We ran r2SCAN+rVV10 on Cd5Hg3Te8 (#6) (biaxially strained by -1.5% in the (010) plane) and found that its computed band gap is 0.53 eV.
We ran PET-OMAD-S (machine-learned potential) on ferroelectric orthorhombic HfO2 (biaxially strained by -2.4% in the (001) plane) and found that its energy relative to the unstrained cell is 19.64 meV/atom and its mean in-plane stress, positive in tension is -12.44 GPa.
When Hg2GeSe4 (Ama2) is calculated with r²SCAN (remark: doubtful: it includes the strain energy of another functional's geometry), the formation energy is -0.17 eV/atom.
When Al5BN3P3 (#8) (under 12 GPa pressure) is calculated with PBEsol, the density of states within about 0.4 eV of the Fermi level is 0.149 states/eV per atom.
Experiment gives AlCu (C2/m) at ambient pressure a volume of 14.03 Å³/atom (diffraction). We ran PET-OMAD-S (machine-learned potential) on AlCu (#221) (under 4 GPa pressure) and found that its volume is 12.5 Å³/atom.
When HfZrN2 (#123) (biaxially strained by -1% in the (001) plane) is calculated with LDA, the density of states within about 0.2 eV of the Fermi level is 0.295 states/eV per atom, the mean Fermi velocity is 10.43 10⁵ m/s, the energy relative to the unstrained cell is 5.554 meV/atom and the mean in-plane stress, positive in tension is -7.577 GPa.
We ran bond-order (force field) on CdZn3Te4 (#38) (+0.8% axial strain in the [001] direction) and found that its energy relative to the unstrained cell is 0.213 meV/atom and its uniaxial stress, positive in tension is 0.296 GPa.
We ran WC on In2ScAlN4 (#8) (-2% axial strain in the [100] direction) and found that its volume is 13.9 Å³/atom.
When TiSiO4 (#216) (applied [110]–[001] shear of +3.6%) is calculated with PW91, the computed smallest direct gap is 4.050 eV.
When cubic Cs3Sb (#225) is calculated with PBEsol, the lowest optical phonon at the zone centre (negative if imaginary) is 40.20 cm⁻¹ and the birefringence (extraordinary less ordinary index) is 0.000.
When NbSi3C4 (#156) is calculated with r²SCAN, the volume is 11.3 Å³/atom.
When La4N3F3 (#10) (biaxially strained by -4.5% in the (001) plane) is calculated with HSEsol, the computed smallest direct gap is 1.832 eV.
In experiments on SnO2 (P42/mnm), the electron mass is 0.3 m_e (density-of-states). We ran PBE on columbite-type SnO2 and found that its mean electron effective mass is 0.18 m_e.
We ran PBE+D3(BJ) on HfSnS4 (#156) (biaxially strained by +1% in the (0001) plane) and found that its hole mass (harmonic mean over directions) is 0.790 m_e, its energy relative to the unstrained cell is 1.975 meV/atom and its mean in-plane stress, positive in tension is 1.527 GPa.
We ran PET-OMat-S (machine-learned potential) on Li4CaMgSi2 (#160) and found that its volume is 18.9 Å³/atom.
We ran LDA on Ga3Al2Sb4As (#160) and found that its volume is 26.9 Å³/atom.
When WC-type NbN (P-6m2) is calculated with r²SCAN, the density of states within about 0.2 eV of the Fermi level is 0.085 states/eV per atom and the energy relative to the rocksalt structure is -221.4 meV/atom.
When NiAs-type CrSb (#194) (biaxially strained by +2.4% in the (10-10) plane) is calculated with PET-OMat-S (machine-learned potential), the energy relative to the unstrained cell is 8.753 meV/atom and the mean in-plane stress, positive in tension is 2.805 GPa.
We ran r²SCAN on a freestanding sheet of WSSe (biaxial in-plane strain ε = -2.4%) (remark: doubtful) and found that its electron affinity is 3.98 eV.
We ran PBE+U on EuHg2O2F2 (#127) and found that its lattice constant a is 11.72 Å and its lattice constant c is 3.657 Å.
We ran r²SCAN on a freestanding sheet of In5GaSe6 (biaxial in-plane strain ε = +1.5%) (remark: doubtful) and found that its ionization energy is 6.11 eV.
When NbMoO5 (#38) (biaxially strained by +2% in the (010) plane) is calculated with PET-OMat-S (machine-learned potential), the volume is 14.5 Å³/atom.
We ran PBE on CuInF4 (#166) and found that its formation energy is -1.84 eV/atom.
We ran PBEsol on NbWCo4 (#216) (-1.5% axial strain in the [110] direction) and found that its net magnetic moment is 0.10 μB/atom.
When Ge8Se3Te5 (#8) (biaxially strained by +3% in the (001) plane) is calculated with PET-OMAD-S (machine-learned potential), the energy relative to the unstrained cell is 7.778 meV/atom and the mean in-plane stress, positive in tension is 1.623 GPa.
We ran PBE on Pb2MgMoO6 (#87) (biaxially strained by -2% in the (001) plane) and found that its strain normal to the (001) plane is 2.248 %.
When HfPtSi (#62) (biaxially strained by +2% in the (001) plane) is calculated with PET-OMAD-S (machine-learned potential), the energy relative to the unstrained cell is 12.29 meV/atom and the mean in-plane stress, positive in tension is 6.070 GPa.
When L10 NiCu (-1% axial strain in the [110] direction) is calculated with PBEsol, the volume is 10.8 Å³/atom.
We ran PW91 on ZrHfGeN (#160) and found that its density of states within about 0.2 eV of the Fermi level is 0.418 states/eV per atom and its mean Fermi velocity is 5.977 10⁵ m/s.
We ran GFN1-xTB (tight binding) on Al4P2AsSb (Pmm2) (+3% uniaxial strain along [001], other dimensions held) and found that its lowest optical phonon at the zone centre (negative if imaginary) is 45.20 cm⁻¹.
We ran LDA on AgCuAl6 (#123) (biaxially strained by -0.8% in the (001) plane) and found that its density of states within about 0.2 eV of the Fermi level is 0.340 states/eV per atom, its energy relative to the unstrained cell is 0.963 meV/atom and its mean in-plane stress, positive in tension is -1.359 GPa.
When CdO (#154) (at the lattice parameters of HgO) is calculated with r2SCAN+D3(BJ), the mean distance to the nearest neighbour is 2.307 Å and the mean distance from the Cd site to its 2 nearest neighbours is 2.307 Å.